| Crystal | Space group | System | Method | Result | observed |
|---|---|---|---|---|---|
| AcMg₆Au₄ | P6̄m2, hexagonal | - | r2SCAN meta-GGA | bulk modulus 65 GPa | - |
| YAl₇C₃₂N₁₆H₃₂Br₂₄ | C2, monoclinic | - | r2SCAN+D4 | energy of formation -0.42 eV/atom | - |
| Hg8Cd7PdO16 | C2/m | (120) surface | r2SCAN meta-GGA | surface energy 0.39 J/m2 | - |
| PbSe | Cmcm | - | r2SCAN+rVV10 | energy of formation -0.63 eV/atom | PbSe (clausthalite, Fm-3m): formation enthalpy = -24.6 kcal/mol |
| Ba₄MgAg₃ | Pmm2, orthorhombic | neutral Ag-site vacancy | r2SCAN meta-GGA | change of the net moment by a vacancy 0.01 μB | - |
| Zn3BeSe4 | P-43m | - | HSE06 hybrid DFT | computed least direct gap 3.04 eV | - |
| Na₆SrBr₈ | Fm3̄m, cubic | - | r2SCAN+rVV10 | shear modulus 12 GPa; Young's modulus 30 GPa | - |
| Hg₁₂Cd₁₁NiO₂₄ | C2/m, monoclinic | - | r2SCAN meta-GGA | density 8.86 g/cm³; energy above competing phases 6 meV/atom; cohesive energy 2.72 eV/atom | - |
| BeAlB | F4̄3m, cubic | - | r2SCAN meta-GGA | density 2.56 g/cm³; energy above competing phases -31 meV/atom; cohesive energy 4.61 eV/atom; states at Fermi level 0.01 per eV per atom | - |
| RbInO | C2/m, monoclinic | - | HSE06 hybrid DFT | computed least direct gap 1.75 eV; computed band gap with spin-orbit coupling 1.17 eV | - |
| monoclinic HfO2 | P21/c | Nb on Hf's site | the study of a defect in HSE06 (with r2SCAN's lattice and size correction) | defect's acceptor level by HSE06, above the valence-band top 4.28 eV; defect's deepest level by HSE06, from the nearer band edge 2.19 eV; dopant donor level below the conduction-band bottom, by HSE06 2.19 eV | - |
| silver antimony ditelluride | R3̄m, rhombohedral | (011̄5)-oriented surface | r2SCAN meta-GGA | surface energy 0.21 J/m2 | - |
| B20 cobalt monosilicide | - | - | r2SCAN+rVV10 | bulk modulus 251 GPa | bulk modulus = 207 GPa |
| ordered ZnGe₀.₅Si₀.₅Sb₀.₁₂₅P₁.₈₇₅ | P1, triclinic | - | r2SCANh | computed band gap with spin-orbit coupling 1.71 eV; density 3.96 g/cm³; energy above competing phases 23 meV/atom | - |
| K₂Y₂B₂P₄O₁₆(OH)₂ | P1̄, triclinic | - | r2SCAN meta-GGA | net moment 0.00 μB/atom | - |
| Li₃Ag₂ | P4/mmm, tetragonal | (001)-oriented surface | r2SCAN meta-GGA | adsorption energy of H by r2SCAN -0.765 eV | - |
| ordered Cd₀.₂₅Zn₀.₇₅Se | P4̄3m, cubic | - | an optimally tuned hybrid (PBE-based) | tuned share of exact exchange at short range 33.3 %; spread of the Wannier function that it's tuned on 2.93 Å² | - |
| ZnBeO₂ | Pna2₁, orthorhombic | - | derived from HSE06, and from the study of doping limits (r2SCAN, against HSE06's band edges) | span between the two doping limits 4.09 eV | - |
| ZrNi₂B₂ | I4/mmm, tetragonal | (110)-oriented surface, no spin | r2SCAN meta-GGA | surface energy 2.69 J/m2 | - |
| SrZn2P2 | P-3m1 | - | r2SCAN meta-GGA | shear modulus 47 GPa; Young's modulus 115 GPa | - |
| CuRhTe₄ | P2/m, monoclinic | - | r2SCAN+rVV10 | volume 24.9 Å³/atom | - |
| Mg₃₂Pt₁₆GaSn₁₅ | Fmm2, orthorhombic | - | r2SCAN meta-GGA | density 7.70 g/cm³; energy above competing phases 16 meV/atom; cohesive energy 3.69 eV/atom; states at Fermi level 0.17 per eV per atom | - |
| Fe₄Co | I4/m, tetragonal | - | r2SCAN meta-GGA | net moment 2.49 μB/atom | - |
| ordered AgGa₀.₈₇₅Al₀.₁₂₅SeS | P1, triclinic | - | r2SCANh | computed band gap with spin-orbit coupling 1.93 eV; density 5.11 g/cm³; energy above competing phases 9 meV/atom | - |